- monoclinic ReWAlO8 (P2/m, monoclinic): r2SCAN formation energy per atom -2.27 eV atom⁻¹
- monoclinic SnIrSb (P2/m, monoclinic): r2SCAN mean atomic volume 22.9 A^3/atom
- orthorhombic PaAgTe3 (Cmcm, orthorhombic): r2SCAN+rVV10 mean atomic volume 29.1 A^3/atom
- SnEt2(NMe2)2, 200 °C: B3LYP-D3(BJ) saddle energies with OrbMol vibrations in transition-state theory log₁₀ of the selectivity S for oxide 6.91
- orthorhombic RhSmSb (Pnma, orthorhombic): r2SCAN density 9.45 g cm⁻³, signed distance to the hull of all other phases (positive above) -50 meV atom⁻¹, total DOS at the Fermi energy 0.54 per eV per atom
- HoOF (R-3m): r2SCAN mean atomic volume 12.8 A^3/atom
- tetragonal Rh2MnRe (001) (P4/mmm, tetragonal): PET-MAD, on a structure that it relaxed and DFT didn't N adsorption energy from a machine-learned potential (structure relaxed with the same potential) -2.78 eV, O adsorption energy from a machine-learned potential (structure relaxed with the same potential) -1.81 eV, MLIP adsorption energy difference (N minus O) at MLIP-optimized geometries -0.97 eV
- monoclinic MoNbO5Cl (Pm, monoclinic): r2SCAN+D4 formation energy per atom -2.28 eV atom⁻¹
- hexagonal GaIrCa2C6 (P-6m2, hexagonal): r2SCAN, with faces that a learned potential relaxed and DFT didn't energy of formation of a 5 nm nanocrystal based on surface slabs optimised with an ML potential instead of DFT -0.143 eV atom⁻¹
- Br/Si4/H at an electron density of 4.5×10¹² cm⁻²: LDA (charged gate) electric-field-induced band gap shift 32 meV, VG 0.0181 V, capacitance-equivalent oxide thickness 1.58 nm
- trigonal dichromium nitride (P-31m, trigonal): r2SCAN density 6.26 g cm⁻³, signed distance to the hull of all other phases (positive above) 187 meV atom⁻¹, cohesion energy 4.31 eV atom⁻¹, total DOS at the Fermi energy 0.48 per eV per atom [experimental value: density = 6.51 g/cm³ (hexagonal, theoretical density), cohesive energy = 4.78 eV per atom (hexagonal, atomization enthalpy at 298 K, thermochemical cycle)]
- tetragonal CuTlS (P4/nmm, tetragonal): HSE06 calculated energy band gap 0.66 eV
- KAuAlP (P3m1): r2SCAN mean atomic volume 26.2 A^3/atom
- Pb5Sn4Te10 (R-3m): r2SCAN density 7.21 g cm⁻³, signed distance to the hull of all other phases (positive above) 20 meV atom⁻¹, cohesion energy 2.98 eV atom⁻¹, total DOS at the Fermi energy 0.51 per eV per atom
- ThAu3N (P4/nmm), (001) surface: PET-MAD transition-state energy for H2 dissociation (MLIP energies and geometries) 0.70 eV, ΔE_ads of undissociated H2 (relaxed and computed with an ML potential) -0.14 eV, E_ads(dissociated H2, adjacent fragments, MLIP//MLIP) 0.12 eV
- monoclinic CrAsP (C2/m, monoclinic): r2SCAN magnetic moment per atom 0.00 μB/atom
- orthorhombic VLiRb2O4 (Cmc2_1, orthorhombic): HSE06 calculated energy band gap 5.62 eV [experimental value: band gap = 3.8 eV (orthorhombic Cmc21, powder, UV-vis-NIR diffuse reflectance)]
- tetragonal ScSiCl (P4/nmm, tetragonal): r2SCAN+rVV10 formation energy per atom -1.43 eV atom⁻¹
- tetragonal TiYSi (P4/nmm, tetragonal): r2SCAN magnetic moment per atom 0.15 μB/atom
- cotunnite-type tantalum oxynitride (011): r2SCAN E_surf 0.94 J m⁻²
- monoclinic TlAgPd2Ra2 (Cm, monoclinic): r2SCAN mean atomic volume 29.5 A^3/atom
- cubic CsCaC3N3 (110) (Fm-3m, cubic): r2SCAN+rVV10 E_surf 0.38 J m⁻²
- BAs doped to 10^19.36 cm⁻³ with beryllium, grown at 800 °C in 10^−1 bar of hydrogen with the anion chemical potential a fraction 0 of the way from the anion-poor to the anion-rich limit, and subsequently annealed at 700 °C: HSE (25% exact exchange, 33% in cubic BN) defect energies in mass action (remark: an upper limit) base-10 logarithm of the compensating charge per cubic centimeter 12
- hexagonal ZnNi2Mg3La3 (30-31) (P-62m, hexagonal), no spin: r2SCAN E_surf 0.98 J m⁻²
- Ba2PbB6O12 (R-3): r2SCAN+rVV10 mean atomic volume 13.0 A^3/atom
- tetragonal AcBi2O4I (P4/mmm, tetragonal): DD-r2SCANH with spin-orbit coupling lowest direct band-to-band transition energy minus band gap in DD-r2SCANH 0.18 eV
- ⅔ I + ⅓ H on Si(111) at −0.5% strain: PBEsol (remark: counted from the hydrogen-terminated face) change in surface stress -0.547 N/m
- tetragonal Ga2Ru2EuB (P4/mmm, tetragonal): r2SCAN formation energy per atom -0.59 eV atom⁻¹
- orthorhombic RhTaSb (Pnma, orthorhombic): PBEsol formation energy per atom -0.23 eV atom⁻¹
- perovskite BaZrS3 (Pnma): r2SCAN+rVV10 density 4.34 g cm⁻³, signed distance to the hull of all other phases (positive above) -32 meV atom⁻¹, cohesion energy 5.65 eV atom⁻¹
- TiN: the TiN(001) surface with 1 O, 1 Si, 2 Ti and 2 H added, and 1 N removed, structure 05f081: PBEsol E_rel (start = 0) 0.05 eV
- tetragonal UThSb2 (P4/mmm, tetragonal): r2SCAN largest atom-resolved magnetic moment 2.73 μ_B, saturation magnetization 0.00 T, abs(P(EF)) 0.0 %, FM stabilisation energy against the most favourable competing order -5 meV per magnetic atom [experimental value: U0.5Th0.5Sb (alloy, Fm-3m): ordered moment = 1 μB (for U, ferromagnetic state; magnetization gives higher value, neutron diffraction)]